## ZrTi5N6 (C2/m), -1.2% uniaxial strain along [010]
PBEsol results
atomic volume: 9.7 Å3/atom

## kesterite copper zinc tin selenide, -4.5% uniaxial strain along [001], other dimensions held
PBE results
mean nearest-neighbour distance: 2.431 Å
smallest first-neighbour distance of copper: 2.399 Å
longest Cu–neighbour distance in the first coordination sphere: 2.404 Å

## Tl2InGaSe4 (I-42m)
PBE results
computed direct band gap: 0.688 eV

## tetragonal potassium chlorostannate (P4/mnc)
PBEsol results
atomic volume: 27.2 Å3/atom
expt.: volume 27.61 Å³/atom (diffraction)

## TiSiC2 (P3m1)
PET-OMat-S (machine-learned potential) results
atomic volume: 11.9 Å3/atom

## AuInClBr (Amm2)
optB88-vdW results
remark: doubtful
mean density of states in a window of roughly ±0.2 eV centred on E_F: 0.125 states/eV per atom

## W2SeTe3 (P3m1), at 1.5 GPa
PBE+D3(BJ) results
computed direct band gap: 1.012 eV

## rock-salt silver monochloride, +2% biaxial strain in the (001) plane, other dimensions held
GW (G0W0 from LDA) results
computed E_g: 2.35 eV
expt.: unstrained AgCl (Fm-3m): band gap 3.0 eV

## LiAgClBr (P4/mmm), +1.2% biaxial strain in the (100) plane
PBE+D3 results
elastic strain energy: 1.104 meV per atom
mean in-plane normal stress in the tension-positive convention: 0.688 GPa

## PbSnS2 (Cm), -4.5% biaxial strain in the (010) plane
PET-MAD-S 1.6 (machine-learned potential) results
elastic strain energy: 30.63 meV per atom
mean in-plane normal stress in the tension-positive convention: -4.688 GPa

## Hf2Ni2Al (P4/mbm), +0.8% biaxial strain in the (001) plane
PBEsol results
mean density of states in a window of roughly ±0.2 eV centred on E_F: 0.628 states/eV per atom

## MgSnO2 (P4/nmm)
r2SCAN+D3(BJ) results
reciprocal of the direction-averaged inverse hole effective mass: 0.690 m_e

## Sb (Im-3m)
MS2 results
mean density of states in a window of roughly ±0.2 eV centred on E_F: 0.584 states/eV per atom
average v_F: 15.03 10⁵ m/s

## ZnAl4 (Ccce)
PET-OMAD-S (machine-learned potential) results
formation energy per atom: 0.11 eV/atom

## LiNbO3 (C2/m)
PBEsol results
total (electronic + ionic) dielectric constant: 17.9
expt.: LiNbO3 (R3c): static permittivity 28 (single crystal, along polar axis)

## Cd5Hg2SeTe6 (Imm2)
r²SCAN results
lattice constant a: 4.603 Å
lattice parameter b: 32.20 Å
lattice constant c: 6.486 Å
crystallographic density D_x: 6.246 g/cc
mean nearest-neighbour distance: 2.787 Å

## Mo6IrPt (Pm-3)
PBEsol results
mean density of states in a window of roughly ±0.2 eV centred on E_F: 1.206 states/eV per atom

## In3P2As (P3m1)
MACE-MPA-0 (machine-learned potential) results
formation energy per atom: -0.23 eV/atom

## Cs2NaCuO2 (C2/m)
PBEsol results
atomic volume: 29.6 Å3/atom

## HfTiNb2N4 (P2/m), +0.5% uniaxial strain along [001]
LAK results
atomic volume: 11.0 Å3/atom

## MgZn5O6 (P31m), -1% biaxial strain in the (10-10) plane
PBE results
computed E_g: 1.14 eV

## InGaAlP3 (Imm2)
PBE results
electron effective mass: 0.13 m_e

## La2LuAl3O9 (Cmmm), at 7.5 GPa
HSE06@PBE results
computed E_g: 5.05 eV

## chalcopyrite MgSiN2 (I-42d)
LDA results
Debye temperature (elastic): 830.9 K
expt.: MgSiN2 (Pna21): Debye temperature 900 K (polycrystal, from elastic constants)